Computed values

Calculations on Ag3AuS6 (P1) with r2SCAN yield a mean atomic volume of 21 Å^3/atom. Calculations on SrCuO6I (P-31c, #163) (-3% biaxial strain in the (0001) plane) with r2SCAN yield a unit-cell parameter a of 4.990 Å, a length of lattice vector c of 11.06 Å, a ρ of 5.208 g/cm3, a mean nearest-neighbor separation of 1.949 Å, a shortest center-to-vertex distance in the Sr coordination polyhedron of 2.511 Å and a largest Sr–ligand distance in the first coordination shell of 2.511 Å. Calculations on VNi2Si3 (Fmmm, #69) with v2-sregTM yield a DOS near EF (about ±0.4 eV) of 0.440 states/eV per atom, a spin polarization near the Fermi level of 1.88 % and a largest atomic spin magnetic moment of 0.665 μ_B. Calculations on LiAgIn2Se4 (I-4, #82) with MACE-MPA-0 (machine-learned potential) yield a compression modulus of 34 GPa. With LDA, we obtain for TlAlPAs (I41md, #109) (on the lattice of ScAlPAs) a DOS near EF (about ±0.2 eV) of 0.407 states/eV per atom. Calculations on Y4Ir7Pb6 (Im-3m, #229) (+1% uniaxial strain along [001]) with PBEsol yield a mean atomic volume of 20 Å^3/atom. With r2SCAN, we obtain for MgZn6Se5Te2 (R3m, #160) (-1.6% biaxial strain in the (0001) plane) a mean atomic volume of 24 Å^3/atom. Calculations on ZnHgSSe (P3m1, #156) (on the lattice of CdHgSSe) with HSEsol yield a calculated direct band gap of 0.873 eV. With PBEsol, we obtain for Fe7Pd9 (I4/mmm, #139) (+1% biaxial strain in the (110) plane) (remark: not the ground state) a magnetization M of 0.2 μB/atom. With HISS, we obtain for MgHf2C (R3m, #160) (on the lattice of MgTi2C) a calculated band gap Eg of 0.0 eV. With r2SCAN, we obtain for TiPd (P4/nmm, #129) (on the lattice of TiAu) a calculated band gap Eg of 0.0 eV. With DSH, we obtain for scheelite-type scandium orthovanadate (-2.4% uniaxial strain along [110]) a calculated direct band gap of 4.759 eV. Experiment gives unstrained ScVO4 (I41/amd) an optical gap of 3.49 eV (77 K, lowest band of the luminescence excitation spectrum). Calculations on Ti3VO8 (C222, #21) (-1.5% biaxial strain in the (100) plane) with r2SCAN yield a magnetization M of 0.1 μB/atom. Calculations on FeAgO4 (I-4, #82) with HSE06 yield a mean atomic volume of 15 Å^3/atom. With PBEsol, we obtain for Ta3Nb7 (C2/m, #12) a Debye temperature ΘD from the average sound velocity of 259.5 K. Measurements on Nb0.7Ta0.3 (alloy, Im-3m) find a Debye temperature of 263 K (calorimetric, low-temperature specific heat). Calculations on Bi6TeO12 (R-3, #148) with r2SCAN yield a hole effective mass mh* harmonically averaged over directions of 1.313 mₑ, an isotropic shear modulus μ (Hill approximation) of 26.53 GPa, a Hill-averaged Young's modulus of 71.53 GPa, an elastic stiffness constant C11 of 106.4 GPa and an elastic stiffness constant C12 of 51.29 GPa. With PBEsol, we obtain for SnO2 (P21/c) a ρ of 5.996 g/cm3, a mean nearest-neighbor separation of 1.987 Å, a unit-cell parameter a of 7.932 Å, a unit-cell parameter b of 8.052 Å, a length of lattice vector c of 10.48 Å and an interaxial angle β in the conventional cell of 93.65 degrees. Experimentally, SnO2 (phase not stated) has a density of 6950 kg/m³ (tetragonal). Calculations on Ru6Ga5P (Immm, #71) with PBEsol yield a calculated band gap Eg of 0.0 eV. With r2SCAN, we obtain for Co3NiIn12 (Amm2) a mean atomic volume of 21 Å^3/atom. Calculations on NaAuF4 (P4/mmm) with SevenNet-0 (machine-learned potential) yield an E_form of -1.4 eV per atom. With HSE06, we obtain for Mn2PdAuSb2 (P-4m2) (remark: doubtful: it includes the strain energy of another functional's geometry) an E_form of -0.5 eV per atom. Calculations on NdPt2SiGe (I4mm, #107) with PBEsol (remark: doubtful: the average over energy may be far from the value at the Fermi level itself, and can even change the other way) yield a DOS near EF (about ±0.2 eV) of 1.573 states/eV per atom. Calculations on Hg2Zn2SSe3 (R3m, #160) with Stillinger-Weber (force field) yield a mean atomic volume of 25 Å^3/atom. With PBEsol, we obtain for Pb5STe2Se2 (Imm2) a mean atomic volume of 30 Å^3/atom.